We ran DFT (r2SCAN) on TaMo8 (space group I4/mmm, No. 139) and found that its heat of formation is -0.07 eV per atom. When Hf4SiC2As (space group P-6m2, No. 187) (with the lattice vectors of Ti4SiC2As) is calculated with DFT (r2SCAN), the resistivity ρ at 300 K is 21.0 micro-ohm cm. We ran PET-OMat-S (machine-learned potential) on Mg4AuSn (space group I422, No. 97) and found that its lowest Γ-point phonon frequency excluding acoustic modes (imaginary reported as negative) is 66.00 cm-1. When CuAlS2 (space group P-4m2) (at 3 GPa) is calculated with DFT (r2SCAN), the V/N is 17.7 Å³/atom. Experiment gives CuAlS2 (I-42d) at ambient pressure a volume of 18.38 Å³/atom (diffraction). We ran DFT-PBEsol on CeCoSiGe2 (space group I4mm, No. 107) and found that its calculated energy gap is 0.00 eV. We ran DFT (r2SCAN) on Ni5InP (space group P4/mmm) and found that its V/N is 12.1 Å³/atom. We ran PET-OMat-S (machine-learned potential) on BaNiIn (space group P-6m2) and found that its second-order elastic constant C44 is 12.83 GPa and its Poisson's ratio (Hill) is 0.423. We ran DFT (r2SCAN) on ZrRu4Si3 (space group P4/mmm, No. 123) and found that its heat of formation is -0.72 eV per atom. When CsClI6 (space group R-3m, No. 166) is calculated with DFT (r2SCAN), the direction-averaged hole mass mh (harmonic mean) is 1.632 mₑ, the arithmetic mean of the Voigt and Reuss shear moduli is 3.20 GPa, the E_Hill is 8.53 GPa, the Poisson's ratio (Hill) is 0.334 and the longitudinal wave velocity of the polycrystalline aggregate is 1.785 km/s. We ran rev-vdW-DF2 on Cd3Mg2Te5 (space group Imm2, No. 44) (remark: doubtful: it includes the strain energy of another functional's geometry) and found that its heat of formation is -0.58 eV per atom. When ScTi3Ag4 (space group I4mm, No. 107) (with the lattice vectors of Zr3ScAg4) is calculated with r²SCAN+SOC, the mean density of states in a window of roughly ±0.2 eV centred on EF is 0.761 states/eV per atom. When TiIr2Al (space group Fm-3m, No. 225) (with the lattice vectors of TiCo2Al) is calculated with DFT (r2SCAN), the lowest Γ-point phonon frequency excluding acoustic modes (imaginary reported as negative) is 136.8 cm-1.